Formula; Symmetry; Case; Theory; Remark; Result; lab value
CuInTi; #194; -; PBEsol; -; ρ(300 K) 33.4 μΩ-cm; -
ordered MgS0.25Te0.75; #8; -; PBEsol; -; mean atomic volume 30.3 Å^3/atom; -
In5Ir4Mg3; #215; -; PET-OMat-S (machine-learned potential); without LO-TO splitting; highest phonon wavenumber at q = 0 (without LO–TO splitting) 233 cm^-1; -
Hf3Sc2Zn; #123; -; PET-OMat-S (machine-learned potential); -; formation energy per atom -0.01 eV atom⁻¹; -
Cl2I4K2Sn; #12; -; GW (G0W0 from PBEsol); -; computed smallest valence-to-conduction band gap at the same k-point 2.268 eV; -
Zn2TeSe; Cm; +2.4% biaxial strain in the (001) plane, other dimensions held; r2SCAN; -; computed smallest valence-to-conduction band gap at the same k-point 1.564 eV; unstrained ZnSe0.5Te0.5 (alloy, F-43m): band gap 2.3 eV
Cs2CoS2F; P-3m1; -; PBEsol; without LO-TO splitting; highest phonon wavenumber at q = 0 (without LO–TO splitting) 336 cm^-1; -
post-perovskite calcium stannate; -; +1% uniaxial strain parallel to [100]; PBEsol; -; mean atomic volume 12.2 Å^3/atom; unstrained CaSnO3 (Pm-3m): volume 10.97 Å³/atom (diffraction)
Mg2CdZnS4; R3m; -; HSE06; -; computed smallest valence-to-conduction band gap at the same k-point 3.039 eV; -
Ag2SiSnSr; #107; -; BLYP; -; computed band gap Eg 0.00 eV; -
FeNi2Te4; #12; (001) biaxial strain, ε = +2%; r2SCAN; -; mean atomic volume 20.5 Å^3/atom; -
rutile-type ZrO2; P42/mnm; at 2 GPa; r2SCAN; -; "wavenumber of the lowest-lying optical phonon at the Brillouin zone centre (negative if imaginary) 109.3 cm^-1; orientation-averaged phonon thermal conductivity at 300 K 19.76 W m⁻¹ K⁻¹; basal-plane (⊥ c) lattice thermal conductivity at T = 300 K 17.86 W m⁻¹ K⁻¹; lattice contribution to the c-axis thermal conductivity at 300 K 23.58 W m⁻¹ K⁻¹; average lattice thermal conductivity of the isotopically pure crystal at 300 K 20.06 W m⁻¹ K⁻¹"; ZrO2 (phase not stated) at ambient pressure: thermal conductivity 2 W/(m K) (typical value), thermal conductivity 2.1 W/(m K) (ceramic, 298 K), thermal conductivity 2 W/(m K) (273 to 1473 K)
AgCuMg2Sb2; #115; -; PET-OMAD-S (machine-learned potential); -; "transverse sound velocity vt of the polycrystalline aggregate 2.054 km s⁻¹; Debye temperature derived from elastic moduli 248.4 K"; -
ZrTe2; R-3m; -; LDA; -; wavenumber of the lowest-lying optical phonon at the Brillouin zone centre (negative if imaginary) 98.45 cm^-1; -
Al2Mg3O6; #160; -; DSH; -; computed band gap Eg 7.39 eV; -
MoNbSi8W2; #65; -; r2SCAN; -; computed band gap Eg 0.00 eV; -
Cu2GeMgSe3Te; #8; -; r2SCAN; without LO-TO splitting; highest phonon wavenumber at q = 0 (without LO–TO splitting) 285 cm^-1; -
Co3LaPd2; #65; -1% uniaxial strain parallel to [010]; PBEsol; -; net magnetic moment μ 0.77 Bohr magnetons per atom; -
CuAl3P2Se2; P-4m2; -; TASK; -; directionally averaged hole effective mass (harmonic mean) 0.878 m_0; -
rhombohedral lanthanum gallate; -; +3.6% (0001) biaxial strain, out-of-plane dimension fixed; HSE06+BSE; -; 589 nm refractive index with excitonic contributions included 2.224; -
FInO3Sr2; #129; -; HSE06; -; computed smallest valence-to-conduction band gap at the same k-point 4.562 eV; -
Ba2SSe2; #2; -; PET-OMat-S (machine-learned potential); -; formation energy per atom -1.57 eV atom⁻¹; -
Cu5Pd3; #65; -; SevenNet-0 (machine-learned potential); -; wavenumber of the lowest-lying optical phonon at the Brillouin zone centre (negative if imaginary) 66.99 cm^-1; -
Ca3Sn; #221; -; HSE06; -; computed band gap Eg 0.00 eV; -
O2Sc2Se; #164; -; AM05; -; computed band gap Eg 1.01 eV; -
barium antimonate; #123; (001) biaxial strain, ε = +2%; HSE06; -; "strain energy per atom 12.02 meV atom⁻¹; direction-averaged in-plane stress σip (positive for tension) 6.707 GPa"; -
ordered Sc0.5In0.25Al0.25N; #156; -; r2SCAN; without LO-TO splitting; highest phonon wavenumber at q = 0 (without LO–TO splitting) 747 cm^-1; -
PbCl4; C2/c; at 4.5 GPa; PBEsol+D3(BJ); without LO-TO splitting; highest phonon wavenumber at q = 0 (without LO–TO splitting) 339 cm^-1; -
AlCuHfRh; #216; -; MACE-MPA-0 (machine-learned potential); -; "aggregate compressional wave velocity VP 4.436 km s⁻¹; transverse sound velocity vt of the polycrystalline aggregate 1.803 km s⁻¹; Debye temperature derived from elastic moduli 244.3 K"; -
InGa3P2Sb2; R3m; -; PET-OMat-S (machine-learned potential); -; wavenumber of the lowest-lying optical phonon at the Brillouin zone centre (negative if imaginary) 30.56 cm^-1; -
ZnZr2; #139; -; TPSS; -; "average DOS within approximately ±0.2 eV of the Fermi level 1.080 states/eV per atom; mean Fermi speed 3.195 10⁵ m/s"; -
Al2BInNP3; #8; -; LAK; doubtful: it includes the strain energy of another functional's geometry; enthalpy of mixing ΔH_mix from the Cm end members Al3BNP3 and In3BNP3 -82.73 meV atom⁻¹; -